Calculated properties

Calculations on AlLu2LaO6 [R3, no. 146] with DFT-PBE yield a CBM effective mass of 0.51 m₀.
Calculations on ordered Ba0.5Sr0.5TiO3 [Pmma, no. 51] (SL with (m, n) = (2, 2)) with DFT-PBEsol yield a CBM effective mass of 0.56 m₀.
With PBE+D3, we obtain for ordered Al0.5Ga0.5P [P-4m2, no. 115] (SL with (m, n) = (2, 2)) (remark: doubtful) a CBM effective mass of 0.34 m₀.
With revPBE, we obtain for cubic TiSrO3 [Pm-3m, no. 221] a CBM effective mass of 0.56 m₀. Experimentally, it has an electron mass of 1.5 mₑ (a cyclotron mass, at a low temperature, by quantum oscillations, on electron-doped single crystals).
With DFT-PBEsol, we obtain for Zn3SSe2 [I-4m2, no. 119] a CBM effective mass of 0.11 m₀.
With DFT-PBE, we obtain for Y2LuLaO6 [P3m1, no. 156] (SL with (m, n) = (1, 1)) a CBM effective mass of 1.68 m₀.
With DFT-PBEsol, we obtain for zinc-blende GaAs [F-43m] a CBM effective mass of 0.03 m₀. In experiments on GaAs (F-43m), the electron mass is 0.068 m_e (zincblende).
Calculations on 4H-ZnS [P63mc] with DFT-PBE yield a CBM effective mass of 0.17 m₀. In the lab, ZnS (hexagonal (C6v)) shows an electron mass of 0.28 m_e (single crystal).